Calculated properties

Q: What does DFT (PBE) give for monoclinic ordered Ga0.75Al0.25N (space group Cm) (under biaxial strain of -1% in the (010) plane)?
A: The longest distance from Al to its first shell of neighbours is 1.914 Å and the strain normal to the (010) plane is 0.632 %.

Task: estimate the Tersoff (force field) result for cubic ordered Si0.375Ge0.625 (space group P-43m) (under biaxial strain of -0.5% in the (001) plane).
Answer: lowest optical phonon at the zone centre (negative if imaginary) 168.8 cm⁻¹

Task: estimate the r2SCAN+rVV10 result for tetragonal ordered CaZr0.5Ti0.5O3 (space group P4/mmm).
Answer: volume 12.6 Å³ per atom

Q: What does MACE-MPA-0+D3(BJ) (machine-learned potential) give for In5As4Sb (space group I-4m2)?
A: The volume is 29.9 Å³ per atom.

Experiment gives LiNbO3 (R3c) an optical gap of 3.91 eV (UV absorption edge at an absorption coefficient of 20 cm-1).
Q: What does r2SCAN meta-GGA give for monoclinic lithium metaniobate (space group C2/m)?
A: The calculated band gap is 4.08 eV.

Q: What does mBJ give for orthorhombic barium titanium lead oxide (Ba2TiPbO6) (space group Amm2)?
A: The calculated smallest direct gap is 2.004 eV.

Q: What does DFT (PBE) give for TiTa2IrCo8 (space group Cm)?
A: The formation energy is -0.29 eV per atom.

Q: What does DFT (PBEsol) give for trigonal ordered Sn0.125Si0.875C (space group P3m1) (remark: without LO-TO splitting)?
A: The highest zone-center phonon frequency is 940 cm⁻¹.

Q: What does DFT (PBE) give for rhombohedral nickel copper cadmium phosphide (NiCuCd3P10) (space group R3m)?
A: The lattice constant a is 7.467 Å and the lattice constant c is 18.19 Å.

Task: estimate the DFT (PBE) result for orthorhombic Cd-Ga compound Cd5Ga3 (space group Pmmm).
Answer: formation energy 0.04 eV per atom

Experimentally, MoSe2 (hexagonal, P63/mmc) has a density of 6.9 g/cm³ (298 K).
Q: What does DFT (PBEsol) give for cubic molybdenum(IV) selenide (space group Pa-3)?
A: The density is 7.099 g/cm³, the mean distance to the nearest neighbour is 2.558 Å, the lattice constant a is 6.193 Å and the mean distance from the Mo site to its 6 nearest neighbours is 2.558 Å.

Measurements on Zn2In2S5 (hexagonal) find an optical gap of 2.5 eV (300 K, fundamental absorption edge).
Q: What does DFT-LDA give for trigonal zinc indium sulfide (Zn2In2S5) (space group P-3m1)?
A: The calculated band gap is 0.00 eV.

Q: What does r2SCAN meta-GGA give for Ga2AlAs2Sb (space group P3m1)?
A: The shear modulus (Hill average) is 41.39 GPa, the Young's modulus (Hill average) is 102.9 GPa, the elastic constant C11 is 128.9 GPa, the elastic constant C12 is 38.84 GPa and the elastic constant C13 is 31.83 GPa.

Task: estimate the PET-OMAD-S (machine-learned potential) result for TaNb (space group P4/nmm) (-1% biaxial strain in the (001) plane).
Answer: energy relative to the unstrained cell 1.451 meV/atom and mean in-plane stress, positive in tension -1.381 GPa

Task: estimate the DFT (PBEsol) result for orthorhombic ordered CdS0.25Se0.5Te0.25 (space group Pmm2).
Answer: volume 28.7 Å³ per atom

Task: estimate the PBEsol+SOC result for alpha-tungsten monocarbide (under biaxial strain of -2% in the (0001) plane).
Answer: density of states within about 0.2 eV of the Fermi level 0.141 states/eV per atom

Q: What does r2SCAN meta-GGA give for TiNbAlC (space group P-6m2) (remark: doubtful: it includes the strain energy of another functional's geometry)?
A: The formation energy is -0.75 eV per atom.

Q: What does DFT (PBEsol) give for tetragonal indium copper oxide (InCuO) (space group P4322) (external pressure of 4.5 GPa) (remark: doubtful: it relaxed to a cell whose proportions differ from the given one's by over 8%)?
A: The volume is 16.4 Å³ per atom.

Task: estimate the MEAM (force field) result for orthorhombic Mn-Co-Ni compound Mn2CoNi (space group Pmmm).
Answer: volume 11.5 Å³ per atom

Task: estimate the PET-MAD-S 1.6+D3(BJ) (machine-learned potential) result for orthorhombic ordered W0.75Mo0.25Se2 (space group Imm2).
Answer: volume 20.8 Å³ per atom

Task: estimate the DFT (PBEsol) result for an isolated sheet of molybdenum(III) chloride (biaxial strain ε∥ = +3.6%).
Answer: mean distance to the nearest neighbour 2.392 Å, height between the outermost atoms 3.334 Å, shortest distance from Mo to its first shell of neighbours 2.356 Å and longest distance from Mo to its first shell of neighbours 2.616 Å

Task: estimate the DFT (PBE) result for cubic ordered GaSb0.75P0.25 (space group P-43m) (remark: without LO-TO splitting).
Answer: highest zone-center phonon frequency 289 cm⁻¹

Q: What does SCAN give for monoclinic TiSi2O6 (space group C2) (under biaxial strain of -0.8% in the (001) plane)?
A: The calculated smallest direct gap is 4.831 eV.

Task: estimate the DFT (PBE) result for orthorhombic potassium sodium gallium phosphide (K2NaGaP2) (space group Ibam) (-1.5% uniaxial deformation along [010]).
Answer: mean electron effective mass 0.17 electron masses